- WMoS3Se [P-6m2]: HSE06+D3(BJ) calculated largest gap near E_F 0.904 eV, calculated ε(lowest unoccupied) − ε(highest occupied) 0.904 eV
- Co-Pd-Ni compound Co3Pd2Ni3 [#160]: r2SCAN+rVV10 net magnetization 1.09 μ_B/atom
- Sc-Ni-Cu compound ScNi2Cu4 [#139], (1 0 1)-oriented surface, 7.4 Å slab: r²SCAN D(E) averaged from about 0.2 eV below to about 0.2 eV above E_F 0.641 states/eV per atom
- Hf4Fe4Ir2Rh2Al3In [#42]: PET-OMat-S (machine-learned potential) transverse elastic wave velocity in the polycrystal 2.810 km s⁻¹, elastic Debye temperature θ_D 377.9 K
- SrCaZn2Si2 (strontium calcium zinc silicide) [#164]: PBEsol lowest zone-centre optic mode frequency (negative when imaginary) 94.62 cm^-1
- RuAl6 [Cmcm]: AM05 D(E) averaged from about 0.4 eV below to about 0.4 eV above E_F 0.279 states/eV per atom
- Mg-Zn-Ga compound MgZnGa [#12], (1 0 0)-oriented surface, 11.3 Å slab: r²SCAN vacuum work function 3.81 eV
- Cr6N2AsP [#121]: PET-OMat-S (machine-learned potential) B_0 189 GPa
- CuSbSnS4 [Imma], neutral Cu interstitial, 28-atom cell: HSE06 D(E) averaged from about 0.4 eV below to about 0.4 eV above E_F 0.141 states/eV per atom
- Sn2Ge2S6SeTe [#8]: r²SCAN mean atomic volume 23.3 Å^3/atom
- RuPt4Pd3 [I4/mmm], (100) surface, 3.9 Å film: r²SCAN mean nearest-neighbour (NN) spacing 2.647 Å, slab thickness between the outermost nuclei 2.780 Å, shortest nearest-neighbor distance 2.575 Å
- CdZn2SSe2 [#119], Bi_Se, 1 of 10 replaced: PBEsol energy of substitution 2.78 eV
- FrRb2Au3 [P4/mmm]: PBEsol calculated largest gap near E_F 0.239 eV, calculated ε(lowest unoccupied) − ε(highest occupied) 0.239 eV
- Ti-Al compound Ti7Al [#225], Ga_Al, 1 of 4 replaced: optPBE-vdW D(E) averaged from about 0.4 eV below to about 0.4 eV above E_F 1.523 states/eV per atom
- TiTe (titanium(II) telluride) [#109], Vac_Te⁰, 36-atom host supercell, Ti-rich regime: PBEsol formation enthalpy 2.46 eV
- Sr2Pd2Al [Fdd2]: r²SCAN unit-cell edge length a 10.41 Å, b lattice parameter 15.70 Å, c-axis length 6.048 Å, D_calc 5.575 g/cm3, mean nearest-neighbour (NN) spacing 2.794 Å, shortest nearest-neighbor distance 2.545 Å; vs observed: a = 10.415, b = 15.582, c = 6.044 Å (293 K, diffraction, on the paper's own axes)
- Li5NBr2 [Immm], neutral Br-on-N antisite, 40-atom cell: r²SCAN mean radial displacement of the defect's first coordination shell (positive outward) 0.511 Å, maximum change in position of a host atom 0.966 Å
- MnAg3S4 (manganese silver sulfide) [#121], (1 0 0)-oriented surface, 14.0 Å slab: HSE12s (remark: doubtful: this k-mesh is coarse for a metal) vacuum work function 6.16 eV
- Pt-Ag-Ga compound Pt3AgGa2 [#123]: r²SCAN unit-cell edge length a 2.872 Å, c-axis length 11.08 Å, D_calc 15.13 g/cm3, mean nearest-neighbour (NN) spacing 2.658 Å, shortest nearest-neighbor distance 2.585 Å
- Ti-V-Mo compound TiV2Mo, (110) thin film, ~9 Å thick, outermost Ti replaced by Hf: HSE06 D(E) averaged from about 0.2 eV below to about 0.2 eV above E_F 0.988 states/eV per atom
- SrAu3Sn3 [Pmmn], (001) surface, 9.5 Å film: r²SCAN mean nearest-neighbour (NN) spacing 2.880 Å, slab thickness between the outermost nuclei 7.622 Å, shortest nearest-neighbor distance 2.781 Å
- Pd13Al9 [P-3m1], Sn substituting for Al (site 1 of 3), 1 in 18: SOGGA D(E) averaged from about 0.4 eV below to about 0.4 eV above E_F 0.315 states/eV per atom
- W-Co compound W7Co6 [#166], (10-11)-oriented surface, 8.1 Å slab: PBEsol vacuum work function 4.66 eV
- V-Ga compound V3Ga2 [#127], (1 0 0)-oriented surface, 9.8 Å slab: HISS D(E) averaged from about 0.2 eV below to about 0.2 eV above E_F 0.499 states/eV per atom
- Cs3TlGa2O6 (cesium thallium gallium oxide) [#12]: LDA (remark: doubtful: it includes the strain energy of another functional's geometry) formation energy referenced to the R-3m phases of CsTlO2 and CsGaO2 14.21 meV per atom
- Zr3IrRhNiAl3 [P3]: r²SCAN unit-cell edge length a 7.052 Å, c-axis length 3.506 Å
- Al2AsSb [Pmm2], neutral H interstitial, 48-atom cell: HSE06 calculated largest gap near E_F 0.868 eV, calculated ε(lowest unoccupied) − ε(highest occupied) 0.000 eV
- La2NiCuGe2 (lanthanum nickel copper germanide) [#187], (11-20)-oriented surface, 4.2 Å slab: PBEsol surface energy 1.34 J/m²
- MgSnN2 (magnesium tin nitride) [#122], Ga_Sn, 1 of 8 replaced: B3LYP (remark: doubtful) total spin moment m_s of the cell 1 Bohr magnetons
- Ni5Ge (nickel germanide) [#12], (1 0 0)-oriented surface, 14.7 Å slab: r²SCAN vacuum work function 4.37 eV
- C15 PuPt2, Pt_Pu⁰, 24-atom host supercell, Pt-rich regime: MS1 (remark: doubtful: it includes the strain energy of another functional's geometry) formation enthalpy -0.57 eV
- In2SnO5 (indium tin oxide) [#63]: LDA (remark: doubtful) m_h* (harmonic average over directions) 1.186 m₀